First-principles data

RbKP6 in P4/mcc
functional: GW (G₀W₀@r2SCAN)
computed energy band gap: 2.58 eV

C₄H₁₀N₂O₄ in P2₁2₁2₁, no. 19, -1.5% biaxial strain in the (001) plane, other dimensions held
functional: DD-RSH-CAM
computed energy band gap: 9.62 eV
expt.: unstrained C4H10N2O4 (P212121): optical gap = 5.1 eV (single crystal, UV-vis absorbance and diffuse reflectance edge)

Sn3Pb3Se2Te4 in Cm
functional: HSE
computed energy band gap: 0.52 eV

W₃S₂Se₂Te₂ in P3m1, no. 156, at 0.5 GPa
functional: r2SCAN+rVV10
computed energy band gap: 0.70 eV

VPd₂Cu in Fmmm, no. 69
functional: OFR2
computed energy band gap: 0.00 eV

beta-zinc pyrovanadate in C2/m, no. 12, +3.6% shear strain between [010] and [100]
functional: HSE
computed energy band gap: 3.91 eV

NaLuTe₂ in P6₃/mmc, no. 194
functional: LDA
computed energy band gap: 0.81 eV

Ta₅Au₃ in P4/mmm, no. 123
functional: rev-vdW-DF2
computed energy band gap: 0.00 eV

calcium orthostannate in I4/mmm, no. 139
functional: HSE
computed energy band gap: 4.60 eV
expt.: Ca2SnO4 (Pbam): band gap = 5.05 eV

Ca2Pb2SbPAs2 in P1
functional: GGA-PBEsol
computed energy band gap: 0.26 eV

Ga3B5N6Sb2 in Pm, at 7.5 GPa
functional: GGA-PBEsol
computed energy band gap: 0.00 eV

Zr3TiC2Ga2 in P3m1, on the lattice of Zr3TiC2Sn2
functional: r²SCAN
computed energy band gap: 0.00 eV

ScInAl₂N₄ in P3m1, no. 156, -3% uniaxial strain along [0001], other dimensions held
functional: PBE0
computed energy band gap: 3.80 eV

SrFe₂Se₆ in P-31m, no. 162
functional: PBEsol+SOC
computed energy band gap: 0.00 eV

Cd₂SnGeAs₄ in Ama2, no. 40
functional: HSE
computed energy band gap: 0.00 eV

NiSi in Pmmn, +3.38% shear strain between [001] and [010]
functional: N12-SX
computed energy band gap: 0.00 eV
expt.: unstrained NiSi (Pnma): band gap = 0 eV (metallic, no gap)